InGaAsSb in P3m1
functional: GGA-PBE
volume per atom: 29.9 A^3/atom

Na2HCl in R-3m
functional: MACE-MPA-0 (machine-learned potential)
volume per atom: 18.4 A^3/atom

GePdNi2Si4 in Pm
functional: PET-OMat-S (machine-learned potential)
volume per atom: 15.0 A^3/atom

Pb2SiSe4 in P21/c, +3% uniaxial strain along [001]
functional: GGA-PBE
volume per atom: 31.5 A^3/atom
measured: unstrained Pb2SiSe4 (P21/c): volume 27.97 Å³/atom (diffraction)

ZnBa2S3 in Pnma, -1% isotropic strain within the (001) plane
functional: WC
volume per atom: 25.4 A^3/atom
measured: unstrained ZnBa2S3 (Pnma): volume 26.74 Å³/atom (diffraction)

ReTi3Se8 in P-6m2, P = 0.5 GPa
functional: GFN1-xTB (tight binding)
remark: doubtful: it relaxed to a cell whose proportions differ from the given one's by over 8%
volume per atom: 18.8 A^3/atom

Cu3Se2 in P-42_1m
functional: PET-OMat-S (machine-learned potential)
volume per atom: 17.7 A^3/atom
measured: volume 17.54 Å³/atom (diffraction)

CuAu-I-type MnPt
functional: SevenNet-l3i5 (machine-learned potential)
remark: not the ground state
volume per atom: 15.2 A^3/atom
measured: volume 13.79 Å³/atom (diffraction)

Sn2PbBaO6 in P4/mmm
functional: LDA+U
volume per atom: 13.5 A^3/atom

TiZr2SiO8 in Cmmm, -1% [100] uniaxial strain
functional: GGA-PBE
volume per atom: 11.1 A^3/atom

hcp nickel, FM state
functional: GGA-PBE
volume per atom: 10.9 A^3/atom
measured: Ni (Fm-3m): volume 10.94 Å³/atom (diffraction)

half-Heusler InLiGe
functional: GGA-PBEsol
volume per atom: 20.7 A^3/atom

rutile zinc fluoride in P4_2/mnm, P = 2.5 GPa
functional: PET-OMAD-S+D3(BJ) (machine-learned potential)
volume per atom: 11.2 A^3/atom
measured: ZnF2 (P42/mnm) at ambient pressure: volume 11.55 Å³/atom (diffraction)

ordered In0.75Ga0.25Te in I422
functional: GGA-PBE
volume per atom: 32.0 A^3/atom

SiAsCl in Ima2, P = 1.5 GPa
functional: PBE+D3(BJ)
volume per atom: 24.1 A^3/atom

Al2InAs2Sb in Imm2, -3% [001] uniaxial strain
functional: r²SCAN
volume per atom: 26.4 A^3/atom